Simulation summary

Compound  Symmetry  System  measured  Theory  Remark  Mean atomic volume [Å³ per atom]
rutile vanadium(IV) oxide  P42/mnm  -  volume = 9.77 Å³/atom (diffraction)  r²SCAN  -  9.8
N  P63/mmc  -  -  rev-vdW-DF2  doubtful: two programs disagree under rev-vdW-DF2  21.9
NaAgTa2N4 (sodium silver tantalum nitride)  P1  at p = 8 GPa  -  PBEsol  -  13.9
NiRbO6I  P312  at p = 1.5 GPa  -  PBEsol+U  -  14.8